Calculated properties

Formula; Space group; Case; Method; Remark; Result; experimental value
Mg2Rh6C; Fm-3m; Ge substituting for C, 1 in 4; r²SCAN-L; -; electronic density of states near the Fermi level (within about 0.4 eV) 0.861 states/eV per atom; -
IrBaP; Cmce, No. 64; (001)-oriented surface, film 7.7 angstroms in thickness; r²SCAN+SOC; doubtful: it includes the strain energy of another functional's geometry; γ_surf 1.34 J/m^2; -
Al2Pd5Np; I4/mmm, No. 139; In-on-Al substitution (InAl), 25% In doping; MS-PBEl; not the ground state; "electronic density of states near the Fermi level (within about 0.4 eV) 0.673 states/eV per atom; spin polarisation of the electronic states near the Fermi level 61.72 %; net μ_spin per cell 6.762 μB; maximum local spin moment 3.320 μB"; -
Pd2ZrLaSb2; -; (11-20) surface slab, around 9 Å in thickness, indices relative to the ordered structure's axes, outermost La exchanged for Lu; DFT-PBEsol; -; "mean nearest-neighbour (NN) spacing 2.734 Å; thickness d from the bottommost to the topmost atom 7.414 Å; d_NN between a substituted site and the rest of the film 2.962 Å"; -
Ta5Rh4Pd; P4/mmm; -; MACE-MPA-0 (machine-learned potential); -; E_f -0.45 eV per atom; -
ZnRh2Ba2; R-3m, No. 166; -; MACE-MPA-0 (machine-learned potential); -; lowest optical-branch frequency at the BZ center (negative for an imaginary mode) 32.74 cm-1; -
Zn2Au3Ti; P4/mmm, No. 123; (110)-oriented surface, film 10.8 angstroms in thickness; SCAN+rVV10; -; vacuum work function 4.73 eV; -
NbCaO4; P-1, No. 2; (110)-oriented surface, film 11.2 angstroms in thickness; hybrid DFT (HSE06); -; EA 2.45 eV; -
La2Sb; P4/nmm; -; mBEEF; doubtful: it includes the strain energy of another functional's geometry; E_f -0.95 eV per atom; La2Sb (I4/mmm): formation enthalpy -293.8 kJ/mol (300 K, direct-reaction isoperibol calorimetry)
Bi2Ni2ZrMg; I-42d, No. 122; (110)-oriented surface, film 4.4 angstroms in thickness; HSE12s; -; EA 3.45 eV; -
Cu3RhCo2Zr3Si6; F222, No. 22; -; MACE-MPA-0 (machine-learned potential); -; "polycrystalline shear wave velocity 3.460 km s⁻¹; Debye temperature (elastic) 474.2 K"; -
Al3Ni2V; P4/mmm, No. 123; -; DFT-PBEsol; -; electronic density of states near the Fermi level (within about 0.2 eV) 0.459 states/eV per atom; -